{"formula": "Mo", "sg": "Im-3m", "xc": "DFT-PBEsol", "density of states within about 0.2 eV of the Fermi level [states/eV per atom]": 0.625, "mean Fermi velocity [10⁵ m/s]": 8.000}
{"formula": "BiVO4 (bismuth orthovanadate)", "sg": "P4/nbm, no. 125", "xc": "PET-OMAD-S (machine-learned potential)", "elastic constant C44 [GPa]": 57.22, "Poisson's ratio (Hill average)": 0.336, "longitudinal speed of sound in a polycrystal [km/s]": 5.149, "transverse speed of sound in a polycrystal [km/s]": 2.560, "elastic Debye temperature [K]": 368.8}
{"formula": "HfCoNiSi2", "sg": "I-4m2, no. 119", "case": "(100) facet, 3.7 Å film", "xc": "DFT-PBEsol", "remark": "doubtful: the cells may be in different spin or electronic states, so their differences needn't come from the stated change", "density of states within about 0.2 eV of the Fermi level [states/eV per atom]": 0.623}
{"formula": "CoCr2O4", "sg": "I41/amd", "case": "In substituting for Co, 1 in 4", "xc": "DFT (r2SCAN)", "lattice constant a [Å]": 5.950, "lattice constant c [Å]": 8.401, "mean distance from the doped site to its 4 nearest neighbours [Å]": 2.061, "change in volume per atom [%]": 3.144}
{"formula": "2H-WS2", "sg": "P63/mmc", "case": "sheet, 1 layer", "lab value": "WS2 (R3m): electron affinity = 3.62 eV (film, 1 layer, inverse photoemission with UPS)", "xc": "optB88-vdW", "electron affinity [eV]": 4.10}
{"formula": "In2GaP2As", "sg": "Imm2, no. 44", "xc": "DFT-PBEsol", "energy of formation [eV per atom]": -0.25}
{"formula": "B2 ruthenium monosilicide", "case": "neutral vacancy on the silicon sublattice (V_Si), 32-atom cell, Ru-rich", "xc": "PET-OMAD-S (machine-learned potential)", "defect formation energy [eV]": -0.10}
{"formula": "Rh3Si2", "case": "(0001) film, about 10 Å thick", "xc": "DFT (LDA)", "density of states within about 0.2 eV of the Fermi level [states/eV per atom]": 0.545}
{"formula": "CuPt-ordered InAlP2", "case": "(11-20) facet, 4.0 Å film", "lab value": "Al0.5In0.5P (alloy, F-43m): smallest direct gap = 2.61 eV (film, 6e+17 carriers per cm³, p-type cladding layer in laser structure, photoreflectance)", "xc": "HSE06@PBE", "calculated band gap [eV]": 2.80}
{"formula": "Sn3SeTe2", "sg": "P-3m1, no. 164", "case": "(10-10) facet, 11.3 Å film", "xc": "DFT (r2SCAN)", "ionization potential [eV]": 4.34}
{"formula": "In2ScGaO6", "sg": "R3, no. 146", "xc": "MACE-MPA-0 (machine-learned potential)", "shear modulus (Hill average) [GPa]": 70.48, "Young's modulus (Hill average) [GPa]": 184.9, "highest zone-centre vibration of the computed cell [cm⁻¹]": 612.4, "energy of mixing from InScO3 and InGaO3 in the R3c structure [meV/atom]": 8.341, "Poisson's ratio (Hill average)": 0.312, "longitudinal speed of sound in a polycrystal [km/s]": 6.510}
{"formula": "Sn2GeSi5C4", "sg": "Pm, no. 6", "xc": "PET-MAD-S 1.6 (machine-learned potential)", "highest zone-centre vibration of the computed cell [cm⁻¹]": 985.1}
{"formula": "corundum-type indium sesquioxide", "sg": "R-3c, no. 167", "case": "(0001) facet, 4.9 Å film", "lab value": "In2O3 (Ia-3): ionisation energy = 8.15 eV", "xc": "HSE06@PBE", "ionization potential [eV]": 6.75}
{"formula": "CrNbC2", "sg": "P-6m2, no. 187", "case": "(11-20) facet, 8.7 Å film", "xc": "DFT-PBE", "remark": "doubtful", "surface energy [J/m²]": 2.61}
{"formula": "GaAl5Sb6", "sg": "P3m1, no. 156", "case": "silicon on the aluminum site (Si_Al) (site 1 of 5), 1 in 15", "xc": "PET-OMAD-S+D3(BJ) (machine-learned potential)", "substitution energy [eV]": 0.68}
{"formula": "In4TeSe2S", "sg": "P3m1, no. 156", "case": "arsenic on the selenium site (As_Se) (site 2 of 2), 25% As", "xc": "PBEsol+D3", "remark": "doubtful", "net spin moment of the cell [μB]": 0.129, "largest spin moment on one atom [μB]": 0.056}